First-principles data

At the DFT-PBE level, In2GaAlO6 in R3 shows an elastic stiffness constant C13 of 85.38 GPa, an elastic stiffness constant C33 of 231.7 GPa, an elastic stiffness constant C44 of 67.12 GPa, a Hill-averaged Poisson ratio of 0.291, a longitudinal wave speed cL in a polycrystal of 6.482 km/s and a transverse elastic wave velocity in the polycrystal of 3.516 km/s.
At the DFT-PBE level, HfSnSi2O8 in I-4m2 shows an elastic stiffness constant C13 of 138.2 GPa, an elastic stiffness constant C33 of 436.0 GPa, an elastic stiffness constant C44 of 92.14 GPa, a Hill-averaged Poisson ratio of 0.295, a longitudinal wave speed cL in a polycrystal of 7.320 km/s and a transverse elastic wave velocity in the polycrystal of 3.947 km/s.
According to DFT-PBEsol, Zr2AgNi in P4/mmm has an elastic stiffness constant C13 of 114.8 GPa, an elastic stiffness constant C33 of 173.4 GPa, an elastic stiffness constant C44 of 57.58 GPa, a Hill-averaged Poisson ratio of 0.380, a longitudinal wave speed cL in a polycrystal of 4.474 km/s and a transverse elastic wave velocity in the polycrystal of 1.965 km/s.
At the DFT-r2SCAN level, Li2SbNbO6 in R-3 shows an elastic stiffness constant C13 of 109.8 GPa, an elastic stiffness constant C33 of 290.1 GPa, an elastic stiffness constant C44 of 126.6 GPa, a Hill-averaged Poisson ratio of 0.218, a longitudinal wave speed cL in a polycrystal of 7.651 km/s and a transverse elastic wave velocity in the polycrystal of 4.592 km/s.
At the DFT-PBE level, RhNiAl2 in P4/mmm shows an elastic stiffness constant C13 of 149.0 GPa, an elastic stiffness constant C33 of 226.7 GPa and an elastic stiffness constant C44 of 112.4 GPa.
According to DFT-PBE, PtPdSn2 in P-3m1 has an elastic stiffness constant C13 of 80.84 GPa, an elastic stiffness constant C33 of 202.9 GPa, an elastic stiffness constant C44 of 53.43 GPa, a Hill-averaged Poisson ratio of 0.360, a longitudinal wave speed cL in a polycrystal of 3.853 km/s and a transverse elastic wave velocity in the polycrystal of 1.801 km/s.
At the DFT-PBEsol level, PdNi2 in P-3m1 shows an elastic stiffness constant C13 of 133.9 GPa, an elastic stiffness constant C33 of 368.4 GPa, an elastic stiffness constant C44 of 82.08 GPa, a Drude ħω_p (rms average over x, y and z) of 6.463 eV, a ħω_p,ab of 6.640 eV and a c-axis unscreened plasma energy of 6.093 eV.
At the DFT (LDA) level, Cd6S5Se in P3m1 shows an elastic stiffness constant C13 of 48.69 GPa, an elastic stiffness constant C33 of 101.9 GPa, an elastic stiffness constant C44 of 15.36 GPa, a Hill-averaged Poisson ratio of 0.375, a longitudinal wave speed cL in a polycrystal of 4.191 km/s and a transverse elastic wave velocity in the polycrystal of 1.876 km/s.
According to DFT-PBEsol, NaCuS in P4/nmm has an elastic stiffness constant C13 of 36.23 GPa, an elastic stiffness constant C33 of 84.11 GPa, an elastic stiffness constant C44 of 28.67 GPa, a Hill-averaged Poisson ratio of 0.276, a longitudinal wave speed cL in a polycrystal of 4.818 km/s and a transverse elastic wave velocity in the polycrystal of 2.680 km/s.
According to DFT-PBEsol, SnSi4C5 in I-4 has an elastic stiffness constant C13 of 129.3 GPa, an elastic stiffness constant C33 of 349.9 GPa, an elastic stiffness constant C44 of 207.8 GPa, a Hill-averaged Poisson ratio of 0.187, a hardness (Vickers, empirical estimate) of 24.15 GPa and a longitudinal wave speed cL in a polycrystal of 9.839 km/s.
According to r²SCAN+D3(BJ), Al2TeSe in P6_3mc has an elastic stiffness constant C13 of 8.18 GPa, an elastic stiffness constant C33 of 31.06 GPa, an elastic stiffness constant C44 of 7.43 GPa and a Hill-averaged Poisson ratio of 0.248.
According to DFT-PBEsol, epsilon-Fe has an elastic stiffness constant C13 of 162.9 GPa, an elastic stiffness constant C33 of 675.0 GPa and an elastic stiffness constant C44 of 191.1 GPa.
At the PBE+D3 level, PbSnBr6 in R3 shows an elastic stiffness constant C13 of 7.93 GPa, an elastic stiffness constant C33 of 21.23 GPa, an elastic stiffness constant C44 of 7.34 GPa and a Hill-averaged Poisson ratio of 0.313.
According to DFT-PBEsol, IrMo2Al in P4/mmm has an elastic stiffness constant C13 of 195.7 GPa, an elastic stiffness constant C33 of 282.8 GPa, an elastic stiffness constant C44 of 168.9 GPa, a Drude ħω_p (rms average over x, y and z) of 3.746 eV, a ħω_p,ab of 4.335 eV and a c-axis unscreened plasma energy of 2.126 eV.
According to DFT-PBEsol, TiMoC2 in P4/mmm has an elastic stiffness constant C13 of 122.5 GPa, an elastic stiffness constant C33 of 729.1 GPa, an elastic stiffness constant C44 of 186.4 GPa, a Hill-averaged Poisson ratio of 0.219, a longitudinal wave speed cL in a polycrystal of 9.368 km/s and a transverse elastic wave velocity in the polycrystal of 5.621 km/s.
According to DFT (LDA), cinnabar-type HgSe in P3221 has an elastic stiffness constant C13 of 36.99 GPa, an elastic stiffness constant C33 of 77.62 GPa, an elastic stiffness constant C44 of 23.76 GPa, a Hill-averaged Poisson ratio of 0.310, a longitudinal wave speed cL in a polycrystal of 2.692 km/s and a transverse elastic wave velocity in the polycrystal of 1.413 km/s. When HgSe (F-43m) is measured, the Poisson's ratio is 0.361 (isotropic average of measured elastic constants).
According to DFT (LDA), B2TaNbO8 in I-4m2 has an elastic stiffness constant C13 of 196.6 GPa, an elastic stiffness constant C33 of 659.2 GPa, an elastic stiffness constant C44 of 165.0 GPa, a Hill-averaged Poisson ratio of 0.266, a longitudinal wave speed cL in a polycrystal of 8.819 km/s and a transverse elastic wave velocity in the polycrystal of 4.979 km/s.
At the DFT-r2SCAN level, Li6BiAs in P4/mmm shows an elastic stiffness constant C13 of 26.07 GPa, an elastic stiffness constant C33 of 51.59 GPa, an elastic stiffness constant C44 of 49.16 GPa, a Hill-averaged Poisson ratio of 0.176, a longitudinal wave speed cL in a polycrystal of 4.229 km/s and a transverse elastic wave velocity in the polycrystal of 2.652 km/s.
At the DFT-PBE level, Y2ScAlN4 in I4/mmm shows an elastic stiffness constant C13 of 99.33 GPa, an elastic stiffness constant C33 of 342.2 GPa and an elastic stiffness constant C44 of 138.5 GPa.
At the DFT-PBEsol level, YC2 in P6/mmm shows an elastic stiffness constant C13 of 167.2 GPa, an elastic stiffness constant C33 of 379.3 GPa, an elastic stiffness constant C44 of 195.5 GPa, a Hill-averaged Poisson ratio of 0.261, a longitudinal wave speed cL in a polycrystal of 7.640 km/s and a transverse elastic wave velocity in the polycrystal of 4.346 km/s.
At the DFT-PBE level, TaCu in P-6m2 shows an elastic stiffness constant C13 of 83.99 GPa, an elastic stiffness constant C33 of 284.3 GPa and an elastic stiffness constant C44 of 51.84 GPa.
According to DFT-PBE, Ta2SiC in P4/mmm has an elastic stiffness constant C13 of 79.90 GPa, an elastic stiffness constant C33 of 468.0 GPa, an elastic stiffness constant C44 of 77.83 GPa, a Hill-averaged Poisson ratio of 0.268, a longitudinal wave speed cL in a polycrystal of 5.577 km/s and a transverse elastic wave velocity in the polycrystal of 3.140 km/s.
According to DFT-PBEsol, TiTaRuCu in P4mm has an elastic stiffness constant C13 of 173.6 GPa, an elastic stiffness constant C33 of 262.0 GPa, an elastic stiffness constant C44 of 74.07 GPa, a Hill-averaged Poisson ratio of 0.342, a longitudinal wave speed cL in a polycrystal of 5.237 km/s and a transverse elastic wave velocity in the polycrystal of 2.564 km/s.
According to PW91, NbTaC2 in P4/mmm has an elastic stiffness constant C13 of 106.7 GPa, an elastic stiffness constant C33 of 753.6 GPa and an elastic stiffness constant C44 of 187.4 GPa.